Relaxed structures from a DFT study of Pd on Mo's site in MoS2 (P63/mmc)

They can include metastable forms and reference structures, such as a clean host or a free molecule. Learned potentials proposed many of the starting structures, and made any amorphous part.

A periodic cell (Mo17PdS36, charge -2), relaxed in r2SCAN+rVV10 with forces of up to 0.19 eV/Å left:
54
Lattice="9.5196 0 0 4.7598 8.2442 0 0 0 12.4361" pbc="T T T"
S 1.761 0.856 1.474
S 4.767 0.891 1.478
S 7.771 0.882 1.476
S 4.769 6.44 1.548
S 7.989 6.361 1.544
S 3.161 3.7 1.574
S 6.346 3.716 1.566
S 11.063 6.348 1.554
S 9.501 3.554 1.705
Pd 9.519 1.264 2.933
Mo 3.28 1.855 3.085
Mo 6.23 1.876 3.084
Mo 4.752 4.617 3.108
Mo 6.448 7.318 3.069
Mo 9.521 7.322 3.111
Mo 12.609 7.319 3.073
Mo 7.901 4.611 3.169
Mo 11.113 4.593 3.169
S 1.641 0.951 4.57
S 7.899 0.985 4.557
S 4.766 6.479 4.621
S 4.766 0.899 4.703
S 3.193 3.676 4.668
S 6.312 3.689 4.673
S 7.947 6.446 4.689
S 11.103 6.433 4.68
S 9.496 3.778 4.782
S 4.759 4.596 7.749
S 7.935 4.588 7.746
S 11.104 4.588 7.744
S 3.174 1.842 7.755
S 6.346 1.843 7.755
S 9.519 1.841 7.751
S 6.344 7.339 7.755
S 9.522 7.34 7.75
S 12.693 7.34 7.753
Mo 1.59 0.93 9.311
Mo 4.765 0.93 9.312
Mo 7.938 0.929 9.312
Mo 3.175 3.681 9.308
Mo 6.35 3.68 9.308
Mo 9.524 3.677 9.306
Mo 4.763 6.427 9.31
Mo 7.938 6.422 9.306
Mo 11.11 6.421 9.307
S 3.174 1.844 10.866
S 6.348 1.845 10.867
S 9.52 1.842 10.868
S 4.759 4.591 10.865
S 7.934 4.586 10.865
S 11.101 4.587 10.866
S 6.349 7.336 10.864
S 9.52 7.333 10.863
S 12.69 7.337 10.866

A periodic cell (Mo17PdS36), relaxed in r2SCAN+rVV10 with forces of up to 0.14 eV/Å left:
54
Lattice="9.5196 0 0 4.7598 8.2442 0 0 0 12.4361" pbc="T T T"
S 1.762 0.779 1.486
S 4.786 0.895 1.548
S 6.286 3.691 1.55
S 7.967 6.377 1.526
S 7.927 0.969 1.578
S 3.107 3.639 1.575
S 9.473 3.715 1.564
S 4.748 6.418 1.567
S 11.105 6.41 1.554
Pd 9.664 1.326 3.089
Mo 3.185 1.778 3.108
Mo 6.29 1.893 3.11
Mo 4.706 4.578 3.111
Mo 7.855 4.592 3.119
Mo 11.015 4.592 3.12
Mo 6.439 7.268 3.104
Mo 9.529 7.303 3.11
Mo 12.653 7.34 3.106
S 7.942 0.98 4.622
S 4.748 6.423 4.646
S 1.748 0.787 4.714
S 4.782 0.895 4.669
S 3.112 3.635 4.65
S 6.282 3.688 4.678
S 9.474 3.742 4.686
S 7.962 6.388 4.697
S 11.11 6.42 4.667
S 3.17 1.826 7.774
S 6.342 1.828 7.774
S 9.517 1.827 7.773
S 4.752 4.576 7.774
S 7.928 4.574 7.772
S 11.1 4.575 7.77
S 6.341 7.319 7.776
S 9.517 7.322 7.774
S 12.688 7.323 7.773
Mo 1.588 0.913 9.327
Mo 4.761 0.914 9.327
Mo 7.935 0.916 9.326
Mo 3.171 3.664 9.326
Mo 6.345 3.665 9.327
Mo 9.52 3.664 9.326
Mo 4.758 6.411 9.328
Mo 7.934 6.408 9.327
Mo 11.106 6.409 9.327
S 3.17 1.827 10.88
S 6.343 1.827 10.88
S 9.517 1.827 10.88
S 4.751 4.575 10.88
S 7.929 4.572 10.88
S 11.1 4.574 10.882
S 6.342 7.319 10.879
S 9.517 7.321 10.88
S 12.686 7.324 10.881

A periodic cell (Mo17PdS36, charge +2), relaxed in r2SCAN+rVV10 with forces of up to 0.15 eV/Å left:
54
Lattice="9.5196 0 0 4.7598 8.2442 0 0 0 12.4361" pbc="T T T"
S 1.769 0.782 1.421
S 4.791 0.898 1.534
S 7.838 0.888 1.48
S 7.986 6.348 1.549
S 4.752 6.384 1.533
S 3.124 3.673 1.576
S 6.355 3.693 1.591
S 11.087 6.378 1.56
S 9.485 3.64 1.682
Pd 9.602 1.435 2.883
Mo 3.188 1.802 3.073
Mo 6.308 1.861 3.11
Mo 4.74 4.573 3.116
Mo 6.398 7.289 3.054
Mo 9.528 7.325 3.118
Mo 12.664 7.329 3.076
Mo 7.903 4.635 3.232
Mo 11.049 4.597 3.164
S 1.638 0.885 4.591
S 7.986 1.002 4.565
S 4.757 6.439 4.63
S 4.763 0.914 4.657
S 3.136 3.65 4.666
S 6.302 3.671 4.707
S 7.922 6.492 4.705
S 11.129 6.463 4.677
S 9.465 3.902 4.828
S 3.173 1.837 7.758
S 6.345 1.833 7.759
S 9.518 1.836 7.759
S 4.759 4.586 7.76
S 7.934 4.583 7.756
S 11.098 4.585 7.755
S 6.344 7.333 7.757
S 9.515 7.337 7.757
S 12.694 7.337 7.755
Mo 1.591 0.926 9.307
Mo 4.763 0.928 9.305
Mo 7.939 0.928 9.306
Mo 3.176 3.676 9.303
Mo 6.352 3.675 9.301
Mo 9.522 3.677 9.303
Mo 4.764 6.425 9.305
Mo 7.937 6.421 9.299
Mo 11.109 6.425 9.298
S 9.516 7.332 10.85
S 12.688 7.334 10.85
S 3.17 1.839 10.852
S 6.344 1.842 10.854
S 9.517 1.839 10.854
S 4.756 4.586 10.85
S 7.93 4.587 10.852
S 11.101 4.589 10.85
S 6.348 7.332 10.852

A periodic cell (Mo17PdS36, charge -3, atomic moments summing to 0.9 μB), relaxed in r2SCAN+rVV10 with forces of up to 0.15 eV/Å left:
54
Lattice="9.5196 0 0 4.7598 8.2442 0 0 0 12.4361" pbc="T T T"
S 1.743 0.867 1.477
S 4.769 0.893 1.469
S 7.789 0.889 1.479
S 4.765 6.429 1.545
S 7.98 6.372 1.538
S 11.066 6.367 1.54
S 3.156 3.69 1.568
S 6.35 3.705 1.563
S 9.508 3.609 1.66
Pd 9.514 1.26 2.965
Mo 3.283 1.839 3.083
Mo 6.233 1.862 3.085
Mo 4.754 4.608 3.104
Mo 6.442 7.307 3.073
Mo 9.52 7.332 3.105
Mo 12.612 7.309 3.075
Mo 7.918 4.615 3.153
Mo 11.102 4.61 3.151
S 1.641 0.945 4.583
S 7.888 0.969 4.582
S 4.763 6.462 4.625
S 4.767 0.9 4.712
S 3.179 3.672 4.659
S 6.326 3.686 4.663
S 7.946 6.443 4.683
S 11.102 6.438 4.679
S 9.505 3.781 4.768
S 4.762 4.595 7.75
S 3.174 1.846 7.757
S 6.348 1.841 7.757
S 9.524 1.845 7.758
S 7.93 4.588 7.751
S 11.106 4.588 7.75
S 6.341 7.335 7.756
S 9.519 7.338 7.755
S 12.693 7.341 7.753
Mo 1.596 0.923 9.312
Mo 4.764 0.93 9.31
Mo 7.942 0.932 9.313
Mo 3.18 3.687 9.312
Mo 6.347 3.681 9.311
Mo 9.523 3.686 9.309
Mo 4.76 6.421 9.312
Mo 7.927 6.417 9.312
Mo 11.111 6.418 9.309
S 3.177 1.846 10.864
S 6.347 1.844 10.867
S 9.525 1.845 10.866
S 4.761 4.593 10.871
S 7.932 4.586 10.871
S 11.105 4.588 10.871
S 6.344 7.333 10.869
S 9.521 7.334 10.865
S 12.69 7.338 10.866

A periodic cell (Mo17PdS36, charge -1, atomic moments summing to 0.8 μB), relaxed in r2SCAN+rVV10 with forces of up to 0.14 eV/Å left:
54
Lattice="9.5196 0 0 4.7598 8.2442 0 0 0 12.4361" pbc="T T T"
S 1.719 0.841 1.539
S 4.774 0.879 1.519
S 9.492 3.704 1.54
S 7.962 6.388 1.528
S 11.09 6.386 1.549
S 7.867 0.927 1.573
S 3.153 3.653 1.566
S 6.317 3.68 1.553
S 4.757 6.431 1.572
Pd 9.561 1.264 3.118
Mo 3.244 1.811 3.109
Mo 6.258 1.863 3.111
Mo 4.738 4.587 3.108
Mo 7.889 4.589 3.105
Mo 11.069 4.577 3.107
Mo 6.442 7.286 3.11
Mo 9.521 7.3 3.108
Mo 12.624 7.314 3.109
S 4.757 6.428 4.647
S 1.724 0.837 4.687
S 4.771 0.876 4.699
S 7.861 0.922 4.651
S 3.153 3.654 4.651
S 6.319 3.682 4.663
S 9.494 3.689 4.66
S 7.965 6.382 4.688
S 11.089 6.382 4.666
S 3.173 1.822 7.775
S 6.344 1.824 7.775
S 9.518 1.822 7.772
S 4.756 4.572 7.772
S 7.932 4.568 7.77
S 11.102 4.568 7.769
S 6.344 7.316 7.775
S 9.519 7.318 7.773
S 12.689 7.318 7.773
Mo 1.589 0.909 9.327
Mo 4.763 0.909 9.329
Mo 7.936 0.91 9.327
Mo 3.174 3.659 9.327
Mo 6.348 3.66 9.328
Mo 9.521 3.658 9.328
Mo 4.76 6.406 9.328
Mo 7.936 6.402 9.327
Mo 11.108 6.402 9.328
S 3.171 1.822 10.882
S 6.345 1.822 10.882
S 9.518 1.821 10.882
S 4.755 4.571 10.883
S 7.932 4.567 10.885
S 11.102 4.567 10.886
S 6.345 7.317 10.881
S 9.518 7.315 10.882
S 12.689 7.318 10.883

A periodic cell (Mo17PdS36), relaxed in r2SCAN+rVV10 with forces of up to 0.11 eV/Å left:
54
Lattice="9.5196 0 0 4.7598 8.2442 0 0 0 12.4361" pbc="T T T"
S 1.662 0.841 1.543
S 9.497 3.787 1.539
S 7.956 6.429 1.492
S 11.113 6.438 1.547
S 4.785 0.914 1.552
S 7.921 0.902 1.578
S 3.165 3.661 1.564
S 6.351 3.657 1.559
S 4.755 6.408 1.556
Mo 3.21 1.787 3.106
Mo 6.337 1.819 3.115
Pd 9.986 2.108 3.097
Mo 4.756 4.572 3.109
Mo 11.087 4.641 3.106
Mo 7.865 4.679 3.108
Mo 6.389 7.214 3.106
Mo 9.514 7.327 3.108
Mo 12.681 7.313 3.113
S 3.163 3.658 4.65
S 1.653 0.843 4.662
S 4.777 0.912 4.668
S 7.902 0.891 4.664
S 6.352 3.66 4.661
S 9.496 3.78 4.668
S 4.757 6.407 4.662
S 7.955 6.43 4.723
S 11.109 6.432 4.67
S 3.177 1.833 7.773
S 6.351 1.833 7.771
S 9.524 1.834 7.773
S 4.762 4.581 7.774
S 7.935 4.581 7.774
S 11.11 4.583 7.772
S 6.349 7.331 7.775
S 9.525 7.332 7.774
S 12.696 7.333 7.771
Mo 1.595 0.923 9.328
Mo 4.769 0.923 9.326
Mo 7.941 0.922 9.326
Mo 3.18 3.669 9.326
Mo 6.354 3.668 9.327
Mo 9.528 3.671 9.325
Mo 4.766 6.419 9.326
Mo 7.941 6.419 9.326
Mo 11.116 6.419 9.326
S 3.178 1.833 10.881
S 6.352 1.832 10.882
S 9.523 1.835 10.88
S 4.761 4.581 10.879
S 7.936 4.581 10.877
S 11.11 4.583 10.88
S 6.349 7.33 10.878
S 9.526 7.331 10.879
S 12.696 7.332 10.882

A periodic cell (Mo37PdS76, charge -1, atomic moments summing to 0.8 μB), relaxed in r2SCAN+rVV10:
114
Lattice="-11.1062 -8.2442 0 1.5866 -13.7404 0 -3.1732 -5.4962 12.4361" pbc="T T T"
S -7.829 -21.111 1.542
S -1.642 -15.586 1.543
S -6.369 -12.824 1.548
S -3.225 -12.829 1.537
S -7.904 -10.103 1.542
S -6.31 -7.341 1.539
S -9.547 -18.253 1.556
S -6.384 -18.311 1.565
S -4.793 -15.572 1.551
S -7.955 -15.544 1.558
S -9.544 -12.805 1.55
S -0.1 -12.829 1.556
S -11.123 -10.055 1.567
S -4.758 -10.079 1.554
S -1.603 -10.051 1.559
S -3.174 -7.311 1.551
S -0.022 -7.294 1.554
S -4.785 -4.576 1.554
S -1.605 -4.559 1.552
Pd -9.512 -20.722 3.102
Mo -6.259 -20.151 3.109
Mo -7.972 -17.368 3.113
Mo -4.787 -17.396 3.11
Mo -3.211 -14.657 3.109
Mo -0.097 -14.667 3.107
Mo -9.54 -14.625 3.111
Mo -6.367 -14.64 3.11
Mo -11.125 -11.891 3.109
Mo -7.945 -11.913 3.11
Mo -4.787 -11.914 3.11
Mo -1.699 -11.873 3.109
Mo -9.444 -9.188 3.108
Mo -6.334 -9.169 3.109
Mo -3.183 -9.14 3.11
Mo -0.035 -9.115 3.113
Mo -4.754 -6.409 3.11
Mo -1.599 -6.381 3.11
Mo -3.199 -3.659 3.109
S -11.124 -10.053 4.648
S -7.834 -21.107 4.669
S -6.382 -18.313 4.656
S -3.198 -18.316 4.665
S -9.547 -18.245 4.674
S -4.792 -15.572 4.668
S -1.64 -15.584 4.674
S -11.129 -15.536 4.668
S -7.954 -15.541 4.664
S -9.545 -12.803 4.669
S -6.369 -12.824 4.671
S -3.224 -12.83 4.681
S -0.095 -12.826 4.654
S -7.905 -10.101 4.676
S -4.759 -10.079 4.665
S -1.605 -10.053 4.662
S -6.311 -7.341 4.68
S -3.175 -7.311 4.67
S -1.605 -4.557 4.667
S -11.107 -22.9 7.771
S -9.519 -20.152 7.768
S -6.345 -20.152 7.769
S -11.105 -17.404 7.767
S -7.932 -17.403 7.765
S -4.758 -17.403 7.772
S -1.585 -17.403 7.774
S -12.692 -14.655 7.772
S -9.519 -14.655 7.769
S -6.344 -14.655 7.771
S -3.17 -14.655 7.773
S -11.106 -11.907 7.772
S -7.932 -11.908 7.772
S -4.758 -11.907 7.773
S -1.586 -11.908 7.772
S -9.519 -9.161 7.771
S -6.345 -9.159 7.771
S -3.171 -9.159 7.771
S -4.758 -6.41 7.773
Mo -9.521 -23.816 9.328
Mo -11.105 -21.069 9.327
Mo -7.933 -21.068 9.325
Mo -12.691 -18.32 9.327
Mo -9.518 -18.32 9.323
Mo -6.346 -18.319 9.325
Mo -3.172 -18.32 9.33
Mo -11.105 -15.574 9.325
Mo -7.932 -15.573 9.325
Mo -4.758 -15.572 9.328
Mo -1.586 -15.571 9.332
Mo -12.692 -12.824 9.33
Mo -9.519 -12.824 9.327
Mo -6.345 -12.824 9.328
Mo -3.172 -12.825 9.33
Mo -7.933 -10.076 9.328
Mo -4.759 -10.076 9.328
Mo -6.346 -7.328 9.327
Mo -3.173 -7.328 9.329
S -11.105 -22.899 10.887
S -7.933 -22.899 10.883
S -12.691 -20.152 10.885
S -9.518 -20.151 10.881
S -6.346 -20.151 10.881
S -11.104 -17.405 10.881
S -7.933 -17.404 10.88
S -4.76 -17.403 10.884
S -1.585 -17.403 10.888
S -12.69 -14.657 10.884
S -9.518 -14.657 10.881
S -6.345 -14.655 10.883
S -3.172 -14.655 10.888
S -11.104 -11.907 10.885
S -7.932 -11.907 10.884
S -4.759 -11.907 10.885
S -6.346 -9.159 10.883
S -3.171 -9.159 10.884
S -4.76 -6.411 10.886

A periodic cell (Mo17PdS36, charge +1, atomic moments summing to 0.7 μB), relaxed in r2SCAN+rVV10 with forces of up to 0.12 eV/Å left:
54
Lattice="9.5196 0 0 4.7598 8.2442 0 0 0 12.4361" pbc="T T T"
S 4.763 0.903 1.544
S 4.747 6.397 1.548
S 7.95 6.423 1.486
S 11.091 6.42 1.541
S 1.647 0.83 1.558
S 7.949 0.921 1.612
S 3.144 3.649 1.565
S 6.331 3.658 1.551
S 9.475 3.766 1.554
Mo 3.195 1.786 3.111
Mo 6.301 1.834 3.109
Pd 9.864 2.024 3.118
Mo 4.739 4.566 3.109
Mo 11.076 4.622 3.11
Mo 7.843 4.679 3.109
Mo 6.384 7.198 3.109
Mo 9.502 7.319 3.109
Mo 12.674 7.283 3.103
S 7.961 0.931 4.588
S 1.651 0.828 4.667
S 4.765 0.902 4.675
S 3.146 3.65 4.654
S 6.332 3.657 4.667
S 9.479 3.776 4.671
S 4.744 6.398 4.666
S 7.949 6.423 4.733
S 11.096 6.425 4.673
S 3.166 1.827 7.775
S 6.341 1.827 7.774
S 9.513 1.828 7.776
S 4.751 4.575 7.777
S 7.925 4.576 7.777
S 11.1 4.578 7.775
S 6.339 7.325 7.779
S 9.515 7.327 7.777
S 12.685 7.326 7.775
Mo 1.585 0.917 9.329
Mo 4.759 0.918 9.327
Mo 7.932 0.917 9.328
Mo 3.17 3.664 9.328
Mo 6.344 3.663 9.328
Mo 9.518 3.665 9.326
Mo 4.756 6.413 9.328
Mo 7.932 6.414 9.328
Mo 11.106 6.414 9.329
S 3.168 1.828 10.882
S 6.341 1.827 10.881
S 9.513 1.829 10.88
S 4.751 4.574 10.879
S 7.926 4.575 10.878
S 11.099 4.576 10.88
S 6.338 7.323 10.88
S 9.516 7.325 10.88
S 12.685 7.327 10.882

A periodic cell (Mo17PdS36, charge +1, net moment 1 μB), relaxed in HSE06:
54
Lattice="9.5196 0 0 4.7598 8.2442 0 0 0 12.4361" pbc="T T T"
S 1.779 0.778 1.438
S 4.785 0.897 1.544
S 7.849 0.898 1.496
S 4.748 6.394 1.549
S 3.106 3.663 1.601
S 6.334 3.697 1.598
S 7.984 6.354 1.555
S 11.083 6.38 1.575
S 9.486 3.638 1.695
Pd 9.619 1.404 2.893
Mo 3.191 1.785 3.08
Mo 6.3 1.861 3.09
Mo 4.721 4.583 3.11
Mo 6.413 7.291 3.053
Mo 9.531 7.324 3.112
Mo 12.657 7.337 3.07
Mo 7.897 4.627 3.193
Mo 11.034 4.613 3.177
S 7.982 1.005 4.537
S 1.654 0.869 4.583
S 4.771 0.909 4.638
S 3.133 3.639 4.647
S 4.755 6.445 4.604
S 6.296 3.673 4.669
S 7.929 6.469 4.68
S 11.129 6.472 4.657
S 9.48 3.901 4.801
S 3.172 1.838 7.775
S 6.346 1.839 7.775
S 9.52 1.839 7.777
S 4.757 4.589 7.775
S 7.929 4.588 7.777
S 11.106 4.589 7.775
S 6.345 7.337 7.777
S 9.52 7.337 7.775
S 12.693 7.339 7.775
Mo 1.59 0.927 9.312
Mo 4.763 0.927 9.309
Mo 7.937 0.928 9.311
Mo 3.175 3.676 9.308
Mo 6.348 3.676 9.309
Mo 9.523 3.676 9.307
Mo 4.762 6.423 9.309
Mo 7.936 6.423 9.308
Mo 11.109 6.423 9.308
S 3.175 1.842 10.842
S 6.345 1.841 10.842
S 9.52 1.842 10.844
S 4.757 4.588 10.842
S 7.933 4.587 10.842
S 11.103 4.588 10.842
S 6.347 7.332 10.841
S 9.52 7.334 10.842
S 12.69 7.335 10.842

A periodic cell (Mo17PdS36), relaxed in HSE06 with forces of up to 0.11 eV/Å left:
54
Lattice="9.5196 0 0 4.7598 8.2442 0 0 0 12.4361" pbc="T T T"
S 1.815 0.762 1.429
S 4.803 0.904 1.546
S 7.874 0.931 1.523
S 3.09 3.661 1.604
S 6.296 3.714 1.584
S 7.992 6.34 1.555
S 4.741 6.413 1.56
S 11.088 6.383 1.576
S 9.473 3.612 1.713
Pd 9.667 1.356 2.914
Mo 3.201 1.782 3.079
Mo 6.292 1.91 3.095
Mo 4.702 4.595 3.11
Mo 6.44 7.284 3.054
Mo 9.536 7.318 3.109
Mo 12.647 7.351 3.077
Mo 7.848 4.601 3.179
Mo 11.013 4.613 3.176
S 8.005 1.039 4.521
S 1.696 0.838 4.597
S 4.783 0.912 4.637
S 3.119 3.635 4.639
S 4.754 6.461 4.598
S 6.261 3.693 4.675
S 7.938 6.444 4.674
S 11.125 6.47 4.656
S 9.469 3.864 4.777
S 3.172 1.84 7.775
S 6.346 1.841 7.774
S 9.52 1.84 7.775
S 4.755 4.592 7.774
S 7.929 4.589 7.775
S 11.104 4.59 7.772
S 6.344 7.337 7.777
S 9.52 7.337 7.775
S 12.691 7.34 7.774
Mo 1.589 0.928 9.311
Mo 4.763 0.928 9.309
Mo 7.936 0.93 9.31
Mo 3.173 3.677 9.308
Mo 6.346 3.678 9.309
Mo 9.521 3.677 9.306
Mo 4.759 6.425 9.309
Mo 7.936 6.422 9.308
Mo 11.109 6.424 9.309
S 3.175 1.843 10.841
S 6.345 1.843 10.842
S 9.52 1.842 10.844
S 4.755 4.589 10.843
S 7.933 4.587 10.842
S 11.102 4.588 10.843
S 6.345 7.332 10.841
S 9.519 7.335 10.842
S 12.689 7.337 10.843

A periodic cell (Mo17PdS36, charge -1, net moment 1 μB), relaxed in HSE06 with forces of up to 0.15 eV/Å left:
54
Lattice="9.5196 0 0 4.7598 8.2442 0 0 0 12.4361" pbc="T T T"
S 1.779 0.812 1.464
S 4.785 0.892 1.519
S 7.812 0.9 1.505
S 3.129 3.683 1.599
S 6.329 3.716 1.589
S 4.755 6.429 1.564
S 7.988 6.35 1.56
S 11.073 6.366 1.574
S 9.493 3.589 1.711
Pd 9.571 1.296 2.925
Mo 3.25 1.817 3.078
Mo 6.26 1.886 3.087
Mo 4.732 4.608 3.108
Mo 6.446 7.305 3.062
Mo 9.527 7.318 3.109
Mo 12.623 7.334 3.073
Mo 7.88 4.605 3.176
Mo 11.062 4.604 3.169
S 7.94 1.001 4.531
S 1.664 0.899 4.571
S 3.158 3.657 4.638
S 4.76 6.473 4.597
S 4.773 0.903 4.662
S 6.291 3.692 4.662
S 7.942 6.447 4.671
S 11.111 6.449 4.657
S 9.487 3.823 4.773
S 3.173 1.842 7.776
S 6.348 1.843 7.775
S 9.521 1.841 7.775
S 4.758 4.594 7.773
S 7.932 4.59 7.772
S 11.106 4.59 7.771
S 6.345 7.339 7.776
S 9.521 7.339 7.774
S 12.693 7.341 7.774
Mo 1.59 0.929 9.312
Mo 4.764 0.929 9.31
Mo 7.938 0.93 9.312
Mo 3.175 3.679 9.309
Mo 6.349 3.679 9.309
Mo 9.523 3.677 9.307
Mo 4.762 6.426 9.31
Mo 7.937 6.423 9.308
Mo 11.11 6.423 9.309
S 3.176 1.844 10.844
S 6.346 1.845 10.844
S 9.521 1.843 10.847
S 4.758 4.591 10.845
S 7.935 4.588 10.844
S 11.104 4.588 10.845
S 6.348 7.334 10.843
S 9.521 7.335 10.843
S 12.691 7.337 10.845

A periodic cell (Mo17PdS36, charge -3, net moment 1 μB), relaxed in HSE06 with forces of up to 0.18 eV/Å left:
54
Lattice="9.5196 0 0 4.7598 8.2442 0 0 0 12.4361" pbc="T T T"
S 4.764 0.877 1.515
S 1.7 0.877 1.588
S 7.83 0.907 1.591
S 3.175 3.664 1.581
S 6.332 3.675 1.576
S 9.49 3.704 1.552
S 4.762 6.435 1.594
S 7.965 6.387 1.554
S 11.081 6.365 1.578
Pd 9.517 1.231 3.118
Mo 3.274 1.828 3.111
Mo 6.231 1.847 3.111
Mo 4.757 4.594 3.108
Mo 7.904 4.594 3.104
Mo 11.103 4.552 3.106
Mo 6.455 7.294 3.111
Mo 9.515 7.307 3.108
Mo 12.605 7.299 3.11
S 1.704 0.872 4.639
S 7.824 0.902 4.634
S 3.174 3.666 4.636
S 6.335 3.676 4.639
S 9.491 3.69 4.65
S 4.762 6.433 4.625
S 11.08 6.361 4.638
S 4.761 0.873 4.705
S 7.967 6.381 4.662
S 3.177 1.827 7.803
S 6.342 1.824 7.8
S 9.522 1.825 7.802
S 4.76 4.574 7.802
S 7.936 4.57 7.801
S 11.099 4.567 7.795
S 6.341 7.314 7.799
S 9.522 7.322 7.805
S 12.693 7.319 7.803
Mo 1.595 0.908 9.327
Mo 4.763 0.914 9.328
Mo 7.935 0.917 9.327
Mo 3.172 3.667 9.327
Mo 6.355 3.662 9.328
Mo 9.524 3.659 9.327
Mo 4.763 6.404 9.328
Mo 7.934 6.404 9.327
Mo 11.112 6.395 9.327
S 9.522 7.318 10.849
S 3.175 1.825 10.852
S 6.342 1.823 10.856
S 9.522 1.824 10.852
S 4.76 4.573 10.852
S 7.936 4.569 10.854
S 11.099 4.567 10.86
S 6.342 7.314 10.856
S 12.693 7.319 10.852

A periodic cell (Mo17PdS36, charge -1, net moment 1 μB), relaxed in HSE06:
54
Lattice="9.5196 0 0 4.7598 8.2442 0 0 0 12.4361" pbc="T T T"
S 1.748 0.815 1.51
S 4.78 0.88 1.526
S 7.841 0.907 1.546
S 9.488 3.647 1.632
S 3.129 3.659 1.594
S 6.315 3.692 1.579
S 4.752 6.421 1.576
S 7.974 6.36 1.55
S 11.079 6.371 1.569
Pd 9.569 1.265 3.019
Mo 3.247 1.798 3.092
Mo 6.259 1.87 3.096
Mo 4.727 4.587 3.106
Mo 7.872 4.592 3.14
Mo 11.054 4.589 3.137
Mo 6.445 7.284 3.084
Mo 9.522 7.303 3.107
Mo 12.619 7.318 3.089
S 1.694 0.856 4.617
S 7.901 0.955 4.579
S 3.143 3.646 4.631
S 4.753 6.442 4.609
S 11.097 6.412 4.65
S 4.776 0.884 4.67
S 6.297 3.679 4.651
S 9.485 3.763 4.713
S 7.953 6.407 4.669
S 3.176 1.829 7.784
S 6.349 1.831 7.784
S 9.523 1.829 7.783
S 4.76 4.58 7.782
S 7.934 4.577 7.782
S 11.107 4.577 7.78
S 6.348 7.325 7.785
S 9.523 7.325 7.784
S 12.694 7.327 7.783
Mo 1.592 0.916 9.319
Mo 4.766 0.917 9.319
Mo 7.939 0.918 9.319
Mo 3.177 3.666 9.317
Mo 6.351 3.667 9.318
Mo 9.525 3.665 9.317
Mo 4.764 6.413 9.318
Mo 7.939 6.41 9.317
Mo 11.112 6.411 9.318
S 3.176 1.831 10.852
S 6.349 1.831 10.853
S 9.523 1.83 10.854
S 4.759 4.579 10.853
S 7.936 4.575 10.853
S 11.106 4.576 10.854
S 6.349 7.323 10.851
S 9.523 7.323 10.852
S 12.693 7.325 10.853

A periodic cell (Mo17PdS36, charge +2), relaxed in HSE06 with forces of up to 0.29 eV/Å left:
54
Lattice="9.5196 0 0 4.7598 8.2442 0 0 0 12.4361" pbc="T T T"
S 7.95 6.434 1.495
S 11.084 6.418 1.549
S 1.651 0.833 1.588
S 4.773 0.902 1.558
S 3.138 3.642 1.582
S 6.327 3.653 1.575
S 9.476 3.754 1.588
S 4.752 6.39 1.565
S 7.995 0.934 1.659
Mo 3.2 1.782 3.11
Mo 6.29 1.84 3.125
Pd 9.72 1.942 3.113
Mo 4.735 4.564 3.109
Mo 11.076 4.628 3.109
Mo 7.84 4.69 3.103
Mo 6.395 7.19 3.112
Mo 9.505 7.321 3.109
Mo 12.674 7.271 3.093
S 1.641 0.834 4.631
S 7.982 0.96 4.559
S 3.136 3.646 4.636
S 9.482 3.77 4.635
S 4.741 6.398 4.643
S 4.754 0.894 4.669
S 6.327 3.668 4.652
S 7.958 6.417 4.722
S 11.098 6.43 4.66
S 3.169 1.83 7.794
S 6.348 1.827 7.791
S 9.516 1.83 7.795
S 4.754 4.579 7.796
S 7.928 4.579 7.796
S 11.106 4.581 7.795
S 6.342 7.327 7.798
S 9.52 7.328 7.797
S 12.689 7.33 7.795
Mo 1.587 0.92 9.328
Mo 4.764 0.919 9.325
Mo 7.934 0.919 9.328
Mo 3.173 3.665 9.328
Mo 6.347 3.664 9.327
Mo 9.522 3.666 9.326
Mo 4.758 6.416 9.329
Mo 7.935 6.416 9.328
Mo 11.11 6.416 9.33
S 3.173 1.83 10.861
S 6.345 1.829 10.861
S 9.517 1.831 10.859
S 4.755 4.576 10.86
S 7.93 4.578 10.857
S 11.102 4.578 10.861
S 6.343 7.326 10.859
S 9.52 7.329 10.859
S 12.688 7.333 10.865

A periodic cell (Mo17PdS36, charge -2, net moment 2 μB), relaxed in HSE06:
54
Lattice="9.5196 0 0 4.7598 8.2442 0 0 0 12.4361" pbc="T T T"
S 4.786 0.881 1.516
S 11.092 6.428 1.549
S 1.713 0.848 1.558
S 7.87 0.934 1.588
S 3.117 3.638 1.603
S 6.321 3.681 1.581
S 9.508 3.738 1.56
S 4.751 6.411 1.595
S 7.964 6.392 1.555
Pd 9.556 1.258 3.112
Mo 3.267 1.761 3.109
Mo 6.25 1.855 3.111
Mo 4.728 4.574 3.109
Mo 7.894 4.598 3.107
Mo 11.042 4.649 3.107
Mo 6.434 7.258 3.11
Mo 9.53 7.322 3.109
Mo 12.628 7.303 3.109
S 7.868 0.932 4.632
S 3.116 3.639 4.613
S 6.322 3.683 4.637
S 4.75 6.41 4.625
S 1.713 0.847 4.662
S 4.782 0.879 4.702
S 9.51 3.731 4.652
S 7.966 6.389 4.663
S 11.092 6.425 4.667
S 3.173 1.83 7.792
S 6.346 1.831 7.793
S 9.519 1.831 7.789
S 4.757 4.578 7.789
S 7.934 4.575 7.788
S 11.102 4.576 7.787
S 6.344 7.322 7.792
S 9.519 7.325 7.792
S 12.692 7.326 7.791
Mo 1.588 0.916 9.326
Mo 4.763 0.916 9.328
Mo 7.937 0.917 9.327
Mo 3.173 3.665 9.327
Mo 6.348 3.666 9.328
Mo 9.521 3.665 9.328
Mo 4.761 6.411 9.327
Mo 7.935 6.409 9.327
Mo 11.108 6.41 9.327
S 3.172 1.829 10.863
S 6.347 1.83 10.863
S 9.52 1.829 10.865
S 4.756 4.577 10.864
S 7.933 4.575 10.866
S 11.103 4.576 10.866
S 6.345 7.323 10.862
S 9.52 7.323 10.862
S 12.691 7.325 10.863
